DFT results

Formula & Symmetry & Case & experimental value & Theory & Result \\
\hline
DyAsS & Pnma, #62 & - & - & DFT (r2SCAN) & energy of formation -1.8 eV/atom \\
TaBa$_2$O$_3$N & Immm, #71 & - & - & hybrid DFT (HSE06) & theoretical band gap 1.9 eV \\
MgSrGe$_2$O$_6$ & C2/c, #15 & - & - & hybrid DFT (HSE06) & theoretical band gap 5.2 eV \\
LiCrO$_5$S & C2/c, #15 & - & - & r2SCAN+U & energy of formation -1.9 eV/atom \\
ZrNi$_2$Sb & P6$_3$/mmc, #194 & - & - & DFT (r2SCAN) & bulk modulus 159 GPa \\
GaPtLi$_2$ & F$\bar{4}$3m, #216 & - & - & DFT (r2SCAN) & net moment 0.0 μB/atom \\
Be4In5Ir3S16 & P-1 & - & - & r2SCANh & energy of formation -0.8 eV/atom \\
WTi$_2$Li$_2$OF$_{14}$ & I4$_1$/a, #88 & - & - & r2SCAN+rVV10 & volume 13 Å³/atom \\
HgAgRbF$_6$ & F$\bar{4}$3m, #216 & - & - & DFT (r2SCAN) & energy of formation -1.7 eV/atom \\
Al$_3$CuNi$_2$Sc$_3$ & P$\bar{6}$2m, #189 & - & - & DFT (r2SCAN) & density 4.59 g/cm³; cohesive energy 4.59 eV/atom; states at Fermi level 0.58 per eV per atom \\
TlRbCs$_6$O$_4$ & P3m1, #156 & - & - & r2SCAN+rVV10 & volume 31 Å³/atom \\
Al$_2$MgS$_4$ & I$\bar{4}$2m, #121 & no spin & Al2MgS4 (Pnma): band gap 4.14 eV (single crystal, 300 K, optical energy gap) & DFT (r2SCAN) & theoretical least direct gap 3.62 eV \\
NiP2 & P-1 & - & NiP2 (C2/c): formation enthalpy -40 kcal/mol, or -0.578 eV/atom (298 K) & DFT (r2SCAN) & energy of formation -0.3 eV/atom \\
AgF8W & No. 4 & - & - & r2SCAN+U & net moment 0.0 μB/atom \\
NiCdF$_5$ & P$\bar{1}$, #2 & - & - & r2SCAN+U & net moment 0.0 μB/atom \\
GaNiSc & P6$_3$/mmc, #194 & - & - & DFT (r2SCAN) & energy of formation -0.7 eV/atom \\
TaB & Pnma & - & TaB (Cmcm): volume 11.21 Å³/atom (diffraction) & DFT (PBE) & volume 11 Å³/atom \\
CuLi$_3$O$_2$ & P4$_2$/mcm, #132 & - & - & r2SCANh & theoretical band gap 2.9 eV \\
HfHg$_2$F$_6$ & C2/m, #12 & - & - & hybrid DFT (HSE06) & net moment 0.0 μB/atom \\
PbSbF9 & C2/c & - & - & DFT (r2SCAN) & net moment 0.0 μB/atom \\
Pt$_5$Sr$_4$Ge$_3$ & R3, #146 & - & - & DFT (r2SCAN) & theoretical band gap 0.0 eV \\
KCN & I4mm & - & KCN (Fm-3m): density 1.5 g/cm³ (298 K) & DFT (r2SCAN) & density 1.62 g/cm³; energy above competing phases 127 meV/atom; cohesive energy 4.79 eV/atom \\
Lu2HfO5 & Cmcm & - & - & DFT (r2SCAN) & volume 15 Å³/atom \\
YCu4O8Cl & I4/mmm & - & - & DFT (r2SCAN) & largest atomic moment 0.22 μB; magnetisation 0.12 T; size of the spin polarisation at Fermi level 100 %; lead of parallel spins over the best other order 5 meV per magnetic atom \\